First-principles data

crystal, space group, system, theory, remark, result, expt.
CrHfF6, I4/mmm, spins ferromagnetic, HSE, -, calculated band gap 3.80 eV, -
Pd2AlSn, P2_1/c, -1.6% uniaxial strain along [001], BLYP, -, density of states within about 0.4 eV of the Fermi level 0.288 states/eV per atom, -
Ir2InB, Cmcm, +1% uniaxial strain along [010], GGA-PBEsol, -, "energy relative to the unstrained cell 1.089 meV/atom; uniaxial stress, positive in tension 2.591 GPa", -
BaLaAgSe3, P2_1/m, -, vdW-DF2, -, calculated smallest direct gap 1.252 eV, -
CuSn2Te3, Immm, -, GGA-PBEsol, -, volume 26.6 Å³ per atom, -
PbSi4, Imm2, -, GGA-PBEsol, -, lowest optical phonon at the zone centre (negative if imaginary) 34.71 cm⁻¹, -
Mg4SSe2Te, Ama2, -, BLYP, -, energy of formation -1.37 eV per atom, -
CsKCa2P2, P4mm, -, r²SCAN, -, onset of strong absorption (10 per μm) 2.615 eV; reflectance at 589 nm 22.44 %; refractive index at 589 nm 2.800; extinction coefficient at 589 nm 0.003; refractive index at 193 nm 0.815; extinction coefficient at 193 nm 1.034, -
Cd3SeTe2, I4/mmm, -, r²SCAN, -, density 6.962 g/cm³; mean distance to the nearest neighbour 2.892 Å; lattice constant a 4.214 Å; lattice constant c 18.04 Å; mean distance from the Cd site to its 6 nearest neighbours 2.990 Å, -
Sc2MoO6, I-42m, -, GGA-PBEsol, -, calculated smallest direct gap 3.267 eV, -
VSn, P2_13, -, r²SCAN+SOC, -, energy of formation 0.12 eV per atom, -
wurtzite-stannite Cu2HgGeS4, Pmn21, +2.25% biaxial strain in the (010) plane, HSE, -, volume 20.7 Å³ per atom, unstrained Cu2HgGeS4 (I-42m): volume 19.84 Å³/atom (diffraction)
Pd2AsTe, P-6m2, -, HSE, -, elastic Debye temperature 182.8 K, -
NiGe, C2/m, +0.5% biaxial strain in the (001) plane, r²SCAN, -, longest distance from Ge to its first shell of neighbours 2.501 Å; strain normal to the (001) plane -0.413 %, -
Cd2Zn2Hg2S3Se3, P1, P1 order with 75% unlike pairs, vdW-DF-cx, doubtful: it includes the strain energy of another functional's geometry, energy relative to the Cm order -10.38 meV/atom, -
Ru2In3Pb, Pmmm, -, HSE, -, calculated band gap 0.00 eV, -
WCrNi6, Pmm2, -1% uniaxial strain along [010], GGA-PBEsol, -, calculated band gap 0.00 eV, -
La2CoO4, Cmce, spins alternating (001) planes, GGA-PBEsol, -, net moment 0.00 μB per atom, -
ZrPt3Se5Te3, P3m1, +0.75% shear strain between [11-20] and [1-100], r²SCAN+rVV10, -, density of states within about 0.4 eV of the Fermi level 0.294 states/eV per atom; energy relative to the unstrained cell 0.193 meV/atom; shear stress 0.360 GPa, -
CaCuAl4Ge2, R-3m, -, PET-OMat-S (machine-learned potential), -, volume 19.6 Å³ per atom, -
GeSSe, P6_3mc, -, rev-vdW-DF2, -, elastic constant C44 12.19 GPa; Poisson's ratio (Hill average) 0.272, -
TaCu5, P-62m, +1% uniaxial strain along [0001], TM, -, density of states within about 0.2 eV of the Fermi level 0.424 states/eV per atom, -
SnPb5O8, P-1, -, MVS, -, median energy of the optical transitions 5.961 eV, -
1T-PdSe2, P-3m1, started as octahedral (1T), r²SCAN+D3(BJ), -, calculated band gap 0.00 eV, "PdSe2 (orthorhombic, Pbca): band gap 0.4 eV (polycrystal, thermal gap, p-type)"